| Compound | Space group | Case | Theory | Remark | Result | experiment |
|---|---|---|---|---|---|---|
| Hf5Al2C3 | R-3m | - | PET-OMAD-S (machine-learned potential) | - | Hill shear modulus 96.42 GPa; Young's modulus (Voigt–Reuss–Hill average) 234.8 GPa; stiffness matrix element C11 279.8 GPa; stiffness matrix element C12 79.20 GPa; stiffness matrix element C13 73.99 GPa; stiffness matrix element C33 236.8 GPa | - |
| Sn<sub>2</sub>GeSiO<sub>8</sub> | C2 | - | PBEsol | without LO-TO splitting | ω<sub>max</sub>(Γ) 990 cm^-1 | - |
| InGa2AlSe6 | Cm | - | PBEsol | - | directional harmonic mean hole mass ⟨1/m<sub>h</sub>*⟩⁻¹ 0.862 m₀ | - |
| carborundum | P-6m2 | (0001)-plane biaxial strain: +3.6% | GFN1-xTB (tight binding) | without LO-TO splitting | ω<sub>max</sub>(Γ) 711 cm^-1 | unstrained SiC (3-layer polytype, F-43m): highest zone-centre phonon = 795 cm⁻¹ (Raman) |
| MnFe3B4 | Pm | - | WC | - | electronic density of states near the Fermi level (within about 0.2 eV) 0.614 states/eV per atom; near-E<sub>F</sub> spin polarization -61.45 %; largest local spin magnetic moment μ<sub>spin</sub> 1.632 μB | - |
| MoSeS | P-3m1 | - | rev-vdW-DF2 | - | volume 19.1 Å3/atom | - |
| Sn2TiGeS4Se4 | C2 | - | r2SCAN | - | lattice constant a 8.330 Å; b-axis length 10.01 Å; c-axis lattice parameter 8.233 Å; D<sub>calc</sub> 3.881 g/cm3; average distance from each atom to its closest neighbor 2.323 Å; lattice angle β of the conventional cell 91.37 degrees | - |
| CdHgSeTe | Pmm2 | - | PET-OMAD-S (machine-learned potential) | - | total energy with respect to the I-4m2 structure -4.20 meV atom⁻¹ | - |
| Al<sub>2</sub>B<sub>4</sub>N<sub>5</sub>P | P3m1 | - | rVV10 | - | electronic density of states near the Fermi level (within about 0.4 eV) 0.194 states/eV per atom | - |
| FeCoNi | Imm2 | +1% biaxial strain in the (001) plane | LDA | - | electronic density of states near the Fermi level (within about 0.2 eV) 1.229 states/eV per atom; average electron speed at the Fermi level 2.341 10⁵ m/s; near-E<sub>F</sub> spin polarization -70.66 %; largest local spin magnetic moment μ<sub>spin</sub> 2.526 μB | - |
| VNbO<sub>4</sub> | Cmmm | (010)-plane biaxial strain: +3% | PBE+rVV10L | - | net magnetic moment μ 0.32 μB per atom | - |
| Pt<sub>2</sub>Al<sub>3</sub> | P-3m1 | - | PBE | - | volume 16.3 Å3/atom | - |
| titanium monosilicide | Cmmm | - | LDA | - | electronic density of states near the Fermi level (within about 0.2 eV) 0.552 states/eV per atom | - |
| TlPbI3 | Pm-3m | - | PBE | - | lowest Γ-point phonon frequency excluding acoustic modes (imaginary reported as negative) -37.79 cm^-1; birefringence Δn (n<sub>e</sub> − n<sub>o</sub>) 0.000 | - |
| SbB<sub>5</sub>N<sub>6</sub> | Amm2 | - | PBE+D3(BJ) | - | electronic density of states near the Fermi level (within about 0.4 eV) 0.201 states/eV per atom | - |
| Cu<sub>2</sub>CdSnO<sub>4</sub> | C2/m | (001)-plane biaxial strain: -0.75% | r2SCAN | - | energy relative to the unstrained structure 1.256 meV atom⁻¹; mean in-plane normal stress in the tension-positive convention -1.744 GPa | - |
| CdZnSSe | Cm | (010)-plane biaxial strain: -3% | PBE | - | directional harmonic mean hole mass ⟨1/m<sub>h</sub>*⟩⁻¹ 0.309 m₀; energy relative to the unstrained structure 13.04 meV atom⁻¹; mean in-plane normal stress in the tension-positive convention -2.617 GPa | - |
| zinc-blende gallium monophosphide | F-43m | - | LAK | - | heat of formation -0.58 eV per atom | formation enthalpy = -24.4 kcal/mol (sphalerite, 298 K, dissociation pressure) |
| Li<sub>2</sub>NF | P-6m2 | at 5 gigapascals | r²SCAN+D3(BJ) | - | electronic density of states near the Fermi level (within about 0.2 eV) 0.099 states/eV per atom | - |
| Ti<sub>3</sub>PtSi<sub>4</sub> | Pm | under uniaxial strain of +2% in the [001] direction | PBEsol | - | volume 14.6 Å3/atom | - |
| zirconium chloride | P2/c | under +2.4% shear between [001] and [010] | PBE+D3(BJ) | - | computed band gap 3.55 eV | - |
| Fe6PtGe | P4/mmm | -0.8% uniaxial strain along [001] | PBE | - | volume 12.5 Å3/atom | - |
| RhCd<sub>2</sub> | P4/mmm | (001)-plane biaxial strain: +1.6% | MACE-MPA-0 (machine-learned potential) | - | energy relative to the unstrained structure 3.171 meV atom⁻¹; mean in-plane normal stress in the tension-positive convention 1.421 GPa | - |
| BiGaO3 | Imma | - | SevenNet-l3i5 (machine-learned potential) | - | lowest Γ-point phonon frequency excluding acoustic modes (imaginary reported as negative) -98.38 cm^-1 | - |